Calculated properties

Q: What does PBE+D3(BJ) give for Te substituting for Se in NbWS2Se2 [P-6m2] (1 in 8) (remark: doubtful)?
A: The density of states N(E) averaged over approximately EF ± 0.4 eV is 0.438 states/eV per atom.

Q: What does PBEsol give for a neutral hydrogen interstitial (H(i)) in In4Te5S [Cm, monoclinic] (30-atom supercell, elemental reference states) (remark: doubtful)?
A: The defect formation energy is 0.15 eV.

Q: What does LDA give for a (10-10)-oriented surface of PdNi [P-3m1, trigonal] (film thickness 4.6 Å) (remark: doubtful: it includes the strain energy of another functional's geometry)?
A: The surface energy σ is 2.19 J m-2.

Q: What does WC give for Pb2SSe [R-3m, rhombohedral]?
A: The calculated energy band gap is 0.26 eV.
When PbS0.5Se0.5 (alloy, Fm-3m) is measured, the band gap is 0.33 eV (300 K).

Q: What does r2SCAN give for the (110) surface of rutile ZnF2 [P42/mnm] (10.2 Å film)?
A: The mean nearest-neighbor separation is 1.984 Å, the vertical distance between the film's topmost and bottommost nuclei is 9.205 Å and the shortest interatomic distance is 1.939 Å.

Task: estimate the PET-OMat-S (machine-learned potential) result for zinc-blende aluminium nitride.
Answer: compression modulus 190 GPa
In the lab, AlN (P63mc) shows a bulk modulus of 201 GPa (ceramic, hot pressed, 1% porosity).

Q: What does PBEsol give for a (110)-oriented surface of LaIrP [I4_1md, tetragonal] (film thickness 5.8 Å)?
A: The work function is 3.29 eV.

Task: estimate the PBE+D3(BJ) result for an isolated sheet of MoReS2Se2 [Cm, monoclinic] (number of layers: 1).
Answer: density of states N(E) averaged over approximately EF ± 0.2 eV 0.481 states/eV per atom

Task: estimate the PBEsol result for tetragonal monostrontium ruthenate [I4/mcm, tetragonal].
Answer: total magnetic moment per atom 0.32 Bohr magnetons per atom
Experimentally, SrRuO3 (perovskite) has a saturation moment per atom of 0.32 μB (approximate, ground state).

Task: estimate the r2SCAN result for a copper atom occupying a manganese lattice site (Cu(Mn)) in MnFe2NiB2 [Fmm2, orthorhombic] (substituted fraction x = 1/6) (remark: doubtful: it includes the strain energy of another functional's geometry).
Answer: substitutional energy 1.04 eV

Task: estimate the r2SCAN+D3(BJ) result for a (11-20)-oriented surface of BaCu2Ga [R-3m, rhombohedral] (film thickness 4.3 Å).
Answer: calculated energy band gap 0.00 eV

Q: What does PBEsol give for a (10-10)-oriented surface of Ru2B3 [P6_3/mmc, hexagonal] (film thickness 10.0 Å)?
A: The mean nearest-neighbor separation is 2.004 Å, the vertical distance between the film's topmost and bottommost nuclei is 8.155 Å and the shortest interatomic distance is 1.752 Å.